Simulation summary

rock salt CsCl [No. 225] / r2SCAN meta-GGA / calculated width of the largest electronic gap close to E_F 5.473 eV / calculated ε(lowest unoccupied) − ε(highest occupied) 5.473 eV [observed: CsCl (CsCl type, Pm-3m): band gap = 8.3 eV (mostly low-temperature values)]
Al2 C1 Te1 [No. 160], cadmium at the aluminum position (4-fold site), 1 out of 32 / DFT (PBEsol) / substitution energy E_sub 1.19 eV
Bi2 Sb2 Se1 Te5, nanosheet / HSE06 hybrid DFT / calculated width of the largest electronic gap close to E_F 1.085 eV / calculated ε(lowest unoccupied) − ε(highest occupied) 1.085 eV
Ag1 Co1 Cu3(010) surface [No. 44], slab thickness = 3.6 Å / DFT (PBEsol) / calculated band gap 0.00 eV
Cu2 Ge2 La1 [No. 139], aluminum at the germanium position, 1 out of 10 / DFT (PBEsol) (remark: doubtful: it includes the strain energy of another functional's geometry) / substitution energy E_sub 0.52 eV
cattierite (CoS2) / DFT (PBE) / DOS near E_F (about ±0.4 eV) 0.527 states/eV per atom / spin polarisation of the electronic states near the Fermi level 35.01 % / max. atomic spin moment m_s 0.769 Bohr magnetons [observed: ordered moment = 0.9 μB (pyrite, for Co, 2 K)]
Hg2 S3 Te6 Zn7 [No. 8] / r2SCAN0 / calculated band gap 1.78 eV
N2 Nb1 Ta1(11-20) surface [No. 187], slab thickness = 8.9 Å / DFT (PBEsol) / surface formation energy 2.86 J/m^2
B20 MnGe(001) surface, slab thickness = 4.7 Å / DFT (PBEsol) / surface formation energy 1.56 J/m^2
Au2 Cu1 Pd3 Sn6 [No. 164] / DFT (PBE) / lattice constant a 4.191 angstrom / lattice constant c 16.86 angstrom
Nb2CSn MAX phase, neutral carbon self-interstitial, supercell size: 32 atoms / r2SCAN+rVV10 / DOS near E_F (about ±0.4 eV) 0.478 states/eV per atom
CsRbCd2Br6 [Fm-3m] / DFT-LDA / average electron effective mass 0.13 m₀